Simulation summary

BEEF-vdW run on Ga2In3P5 (Cm) finished: calculated largest spacing between adjacent energy levels near the Fermi level = 0.713 eV, calculated HOMO-LUMO gap = 0.713 eV
ωB97X run on Sb2STe2 (Cm) (remark: doubtful) finished: calculated largest spacing between adjacent energy levels near the Fermi level = 3.039 eV, calculated HOMO-LUMO gap = 3.039 eV
revM11 run on zirconium triselenide (P2_1/m), Te atom occupying a Zr lattice site, 1 in 8 finished: calculated largest spacing between adjacent energy levels near the Fermi level = 5.698 eV, calculated HOMO-LUMO gap = 5.698 eV [measured: undoped ZrSe3 (ZrSe3 type, P21/m): optical gap 1.25 eV]
HSE06 run on YHBrI, neutral vacant Y site in a sheet, 36-atom cell finished: calculated largest spacing between adjacent energy levels near the Fermi level = 2.103 eV, calculated HOMO-LUMO gap = 1.340 eV, total magnetization of the cell = 3 μB
HSE06 run on Zn2KBO3Br2 (R32), Cd atom occupying a Zn lattice site, 1 in 14 finished: calculated largest spacing between adjacent energy levels near the Fermi level = 5.045 eV, calculated HOMO-LUMO gap = 5.045 eV [measured: undoped Zn2KBO3Br2 (R32): optical gap 5.93 eV (UV absorption)]
HSE06 run on HgAg2GeSe2Te2 (C2), Cu atom occupying a Hg lattice site, 1 in 4 finished: calculated largest spacing between adjacent energy levels near the Fermi level = 0.425 eV, calculated HOMO-LUMO gap = 0.000 eV
evGW@r²SCAN run on Ga2In3Sc3N8 (Cm) finished: calculated largest spacing between adjacent energy levels near the Fermi level = 2.108 eV, calculated HOMO-LUMO gap = 2.108 eV
HSE06+D3(BJ) run on Sb6S2Te7 (P-1), neutral vacant Te site (site 2 of 4), 30-atom cell finished: calculated largest spacing between adjacent energy levels near the Fermi level = 0.574 eV, calculated HOMO-LUMO gap = 0.574 eV